Computed values

GGA-PBEsol gives Zr4TiMoN6 (space group Amm2) a formation energy of -1.6 eV/atom.
r²SCAN+rVV10 gives Mn3Al2Si (space group #65) a volume of 13 Å³/atom.
HSE gives CsNa2NbSe4 (space group #121) a computed band gap of 2.6 eV.
PET-OMat-S (machine-learned potential) gives Cu3As2O8 (space group #2) ([100] axis strained uniaxially by -1.5%) (remark: not the ground state) a volume of 13 Å³/atom. Experiment gives unstrained Cu3As2O8 (P21/c) a volume of 11.85 Å³/atom (diffraction).
HSE gives GaBSi4P2 (space group #82) (remark: doubtful: it includes the strain energy of another functional's geometry) a formation energy of -0.1 eV/atom.
HSE gives MgSc4Ir2 (space group #166) a density of states within about 0.2 eV of the Fermi level of 0.503 states/eV per atom, a shear modulus (Hill average) of 29.95 GPa, a Young's modulus (Hill average) of 82.21 GPa, an elastic constant C11 of 146.3 GPa, an elastic constant C12 of 84.89 GPa and an elastic constant C13 of 82.95 GPa.
r²SCAN gives o-Ni4B3 (under 3 GPa pressure) a volume of 8 Å³/atom. Measurements on Ni4B3 (Pnma) at ambient pressure find a volume of 8.36 Å³/atom (diffraction).
optB88-vdW predicts that CdHg2Te3 (space group #164) (remark: doubtful: it includes the strain energy of another functional's geometry) has a formation energy of -0.1 eV/atom.
HSE gives CdLa2MnO6 (space group #146) (R3 ordered phase, 43% dissimilar pairs) a volume of 13 Å³/atom.
LAK predicts that HfIrSn (space group #216) has a density of states within about 0.2 eV of the Fermi level of 1.178 states/eV per atom and a mean Fermi velocity of 2.897 10⁵ m/s.
GGA-PBEsol gives LiRhSe2 (space group #166) (remark: doubtful) a mean electron effective mass of 0.31 m_e.
GGA-PBEsol gives Sc6SnGeN (space group F-43m) a density of states within about 0.2 eV of the Fermi level of 1.008 states/eV per atom.
WC gives TiHg (space group #129) a density of states within about 0.2 eV of the Fermi level of 1.042 states/eV per atom, a mean Fermi velocity of 2.877 10⁵ m/s, a spin polarisation near the Fermi level of 19.55 % and a largest spin moment on one atom of 0.230 μB.
GGA-PBEsol predicts that a sheet of Bi2O2ClBr (+2% biaxial strain in its plane) has a lowest optical phonon at the zone centre (negative if imaginary) of 52.55 cm⁻¹.
PET-OMat-S (machine-learned potential) predicts that Fe5GaGe2 (space group #139) has a volume of 12 Å³/atom.
HSE gives MnSTe (space group #216) a mean electron effective mass of 0.41 m_e.
LAK predicts that Ruddlesden-Popper Ba2ZrO4 (space group #139) ([001] axis strained uniaxially by +3%) has a median energy of the optical transitions of 8.611 eV, an energy relative to the unstrained cell of 6.443 meV/atom and a uniaxial stress, positive in tension of 4.019 GPa.
PET-OMat-S (machine-learned potential) gives Cd4SSe2Te (space group I-42m) a volume of 30 Å³/atom.
HSE predicts that NiZrO3 (space group #148) has a largest spin moment on one atom of 1.756 μB.
r²SCAN predicts that ZrMo2O8 (space group #12) has a mean electron effective mass of 1.01 m_e.
r²SCAN predicts that Hf3MnPd12 (space group #123) (sheared by +3% between the [001] and [110] axes) has a mean distance to the nearest neighbour of 2.751 Å, a shortest distance from Hf to its first shell of neighbours of 2.719 Å and a longest distance from Hf to its first shell of neighbours of 2.901 Å.
B3PW91 gives LaBiGeN2O2 (space group P3m1) (on the lattice of LaLuGeN2O2) a computed smallest direct gap of 2.781 eV.
GGA-PBEsol gives AgHgInTe3 (space group #9) a formation energy of -0.2 eV/atom.
r²SCAN predicts that ZrVCu2Ga4 (space group #99) ([100] axis strained uniaxially by +1.5%) has a lattice constant c of 8.372 Å, a density of 7.461 g/cm³, a mean distance to the nearest neighbour of 2.598 Å, a shortest distance from V to its first shell of neighbours of 2.624 Å, a longest distance from V to its first shell of neighbours of 2.813 Å and a mean transverse strain of -0.456 %.
r²SCAN predicts that PdAg2CuSn2 (space group #71) has a computed band gap of 0.0 eV.
rVV10 gives CI3F (space group #62) (under 1.5 GPa pressure) a volume of 28 Å³/atom.
r²SCAN gives BaScSnF (space group #129) a volume of 28 Å³/atom.
GGA-PBEsol predicts that RhPtNiGa (space group F-43m) (+1.5% biaxial strain in the (110) plane) has a net magnetic moment of 0.2 μB/atom.
rSCAN predicts that Pt2S2SeTe (space group #11) (under 1 GPa pressure) has a density of states within about 0.4 eV of the Fermi level of 0.225 states/eV per atom.
MACE-MPA-0 (machine-learned potential) gives ScGeNO2 (space group #74) a lowest optical phonon at the zone centre (negative if imaginary) of -193.1 cm⁻¹.
r²SCAN gives PX-phase PbTiO3 (under 5 GPa pressure) a mean electron effective mass of 1.07 m_e.
GGA-PBEsol predicts that PuPd (space group #62) (remark: doubtful) has a formation energy of -0.5 eV/atom.